When Cu4 Ge1 Pb1 S4 Se2 (space group Cm) is calculated with DFT-r2SCAN, the near-Fermi-level density of states (DOS, window half-width ≈ 0.4 eV) is 0.317 states/eV per atom.
We ran TM on Ba1 Nb1 O8 P2 (space group P-3m1) (remark: doubtful: a missing or small moment may come from starting with too little spin, or none) and found that its near-Fermi-level density of states (DOS, window half-width ≈ 0.4 eV) is 0.379 states/eV per atom.
When Mo1 N2 Ta2 W1 (space group P2_1/m) is calculated with DFT-r2SCAN, the near-Fermi-level density of states (DOS, window half-width ≈ 0.4 eV) is 0.253 states/eV per atom.
We ran AM05 on Pt1 Ru1 Ti1 Zn1 (space group F-43m) and found that its near-Fermi-level density of states (DOS, window half-width ≈ 0.4 eV) is 0.206 states/eV per atom.
When CGe8Si3 (space group P3m1) is calculated with GFN1-xTB (tight binding), the near-Fermi-level density of states (DOS, window half-width ≈ 0.4 eV) is 0.117 states/eV per atom.
When HfTa2Pt2S10 (space group C2/m) (+4.5% biaxial strain in the (001) plane, other dimensions held) is calculated with r²SCAN+D3(BJ), the near-Fermi-level density of states (DOS, window half-width ≈ 0.4 eV) is 0.344 states/eV per atom, the strain energy per atom is 27.92 meV/atom and the avg. in-plane stress (+ = tension) is 4.555 GPa.
We ran DFT-HSE06 on Ge3 Nb5 (space group I4/mcm) (under 10 GPa pressure) and found that its near-Fermi-level density of states (DOS, window half-width ≈ 0.4 eV) is 0.330 states/eV per atom.
When Li2GaMnSe4 (space group P2/m) (spins ferromagnetic) is calculated with N12, the near-Fermi-level density of states (DOS, window half-width ≈ 0.4 eV) is 0.378 states/eV per atom, the spin polarization ratio near the Fermi energy is -0.56 % and the maximum local spin moment is 3.256 μ_B.
When P4 S7 Sn1 (space group P-3m1) is calculated with DFT (LDA), the near-Fermi-level density of states (DOS, window half-width ≈ 0.4 eV) is 0.261 states/eV per atom.
We ran DFT-r2SCAN on Zr8Zn2GaPd (space group P422) and found that its near-Fermi-level density of states (DOS, window half-width ≈ 0.4 eV) is 1.139 states/eV per atom.
When C3 Te2 (space group Cmce) (under 4 GPa pressure) is calculated with DFT (LDA), the near-Fermi-level density of states (DOS, window half-width ≈ 0.4 eV) is 0.425 states/eV per atom.
When In5 Te6 (space group C2/m) is calculated with DFT-HSE06, the near-Fermi-level density of states (DOS, window half-width ≈ 0.4 eV) is 0.264 states/eV per atom.
When Ge1 Hf3 Si1 Ta1 (space group C2) is calculated with optB86b-vdW, the near-Fermi-level density of states (DOS, window half-width ≈ 0.4 eV) is 0.417 states/eV per atom.
When Cd1 O4 Sn3 (space group R-3m) is calculated with MS1, the near-Fermi-level density of states (DOS, window half-width ≈ 0.4 eV) is 0.138 states/eV per atom.
We ran DFT-PBEsol on Ge1 La1 Mn2 Si1 (space group I4mm) (treated as non-magnetic) and found that its near-Fermi-level density of states (DOS, window half-width ≈ 0.4 eV) is 1.370 states/eV per atom and its total energy relative to the ferromagnetically initialized calculation is 247.1 meV per Mn atom.
When Mo1 Te4 V1 (space group P-3m1) (biaxial ε∥ = -1%, (0001) plane) is calculated with rev-vdW-DF2, the near-Fermi-level density of states (DOS, window half-width ≈ 0.4 eV) is 0.419 states/eV per atom, the spin polarization ratio near the Fermi energy is -8.21 %, the maximum local spin moment is 0.815 μ_B, the strain energy per atom is 2.207 meV/atom and the avg. in-plane stress (+ = tension) is -1.333 GPa.
We ran r²SCAN+rVV10 on Ge3 Sc2 Se3 Te3 (space group R3m) (under 2 GPa pressure) and found that its near-Fermi-level density of states (DOS, window half-width ≈ 0.4 eV) is 0.211 states/eV per atom.
When La2 Ni9 Y1 (space group R-3m) is calculated with OFR2, the near-Fermi-level density of states (DOS, window half-width ≈ 0.4 eV) is 0.982 states/eV per atom.
We ran DFT (LDA) on B6 Pu1 (space group P4/mmm) and found that its near-Fermi-level density of states (DOS, window half-width ≈ 0.4 eV) is 0.848 states/eV per atom and its maximum local spin moment is 4.723 μ_B.
We ran AM05 on Fe7 Pd5 Pt2 (space group P4/mmm) and found that its near-Fermi-level density of states (DOS, window half-width ≈ 0.4 eV) is 0.749 states/eV per atom, its spin polarization ratio near the Fermi energy is -56.81 % and its maximum local spin moment is 2.910 μ_B.
We ran DFT-PBEsol on Al1 Fe5 Ti6 (space group Immm) (under 8 GPa pressure) and found that its near-Fermi-level density of states (DOS, window half-width ≈ 0.4 eV) is 0.804 states/eV per atom.
When Mn1 Pd9 Ta2 (space group I4/mmm) (uniaxial strain ε = -2.4% along [100]) is calculated with r²SCAN+rVV10 (remark: not the ground state), the near-Fermi-level density of states (DOS, window half-width ≈ 0.4 eV) is 0.466 states/eV per atom, the spin polarization ratio near the Fermi energy is 6.85 % and the maximum local spin moment is 4.401 μ_B.
When C20H20AsF6O4S12 (space group P-1) is calculated with OFR2, the near-Fermi-level density of states (DOS, window half-width ≈ 0.4 eV) is 0.073 states/eV per atom.
We ran DFT-PBEsol on Al3 Pu1 (space group Pm-3m) and found that its near-Fermi-level density of states (DOS, window half-width ≈ 0.4 eV) is 1.071 states/eV per atom and its maximum local spin moment is 4.833 μ_B.
When C4 Si1 Ta2 Zr4 (space group C2/m) is calculated with DFT-r2SCAN, the near-Fermi-level density of states (DOS, window half-width ≈ 0.4 eV) is 0.315 states/eV per atom.
We ran PBEsol+U on LaPdAl (space group Pnma) and found that its near-Fermi-level density of states (DOS, window half-width ≈ 0.4 eV) is 0.520 states/eV per atom.
When Nb2CoAl4 (space group Cm) (spins alternating (110) planes) is calculated with HSEsol, the near-Fermi-level density of states (DOS, window half-width ≈ 0.4 eV) is 0.216 states/eV per atom and the maximum local spin moment is 1.850 μ_B.
When paramelaconite (Cu4O3) (uniaxial strain ε = +0.75% along [100]) is calculated with DFT-PBEsol, the near-Fermi-level density of states (DOS, window half-width ≈ 0.4 eV) is 0.444 states/eV per atom, the spin polarization ratio near the Fermi energy is 3.39 % and the maximum local spin moment is 0.275 μ_B. As measured, unstrained Cu4O3 (I41/amd) has an ordered moment of 0.46 μB (single crystal, for Cu, single-crystal neutron diffraction).
We ran rev-vdW-DF2 on Mo1 Nb2 S8 Ta1 (space group Pmm2) (uniaxial strain ε = +1% along [100]) and found that its near-Fermi-level density of states (DOS, window half-width ≈ 0.4 eV) is 0.596 states/eV per atom, its strain energy per atom is 0.930 meV/atom and its uniaxial tensile stress (negative in compression) is 1.635 GPa.
We ran N12 on BaSrPdAg3Ga4 (space group I212121) and found that its near-Fermi-level density of states (DOS, window half-width ≈ 0.4 eV) is 0.548 states/eV per atom.
We ran MVS on Co1 Rh1 Si1 Ti1 (space group Cmmm) and found that its near-Fermi-level density of states (DOS, window half-width ≈ 0.4 eV) is 0.638 states/eV per atom.
We ran DFT-PBEsol on Co1 V11 (space group Immm) and found that its near-Fermi-level density of states (DOS, window half-width ≈ 0.4 eV) is 1.262 states/eV per atom, its G_Hill is 49.97 GPa, its Young's modulus (Voigt–Reuss–Hill average) is 138.7 GPa, its Poisson's ratio (Hill) is 0.388, its longitudinal acoustic velocity (polycrystalline average) is 6.326 km/s and its transverse acoustic velocity vT in polycrystalline form is 2.711 km/s.